DFT results

alpha-germanium monotelluride | OFR2 | bulk modulus B 39 GPa; vs measured: bulk modulus = 36.7 GPa (resonant ultrasound spectroscopy at room temperature)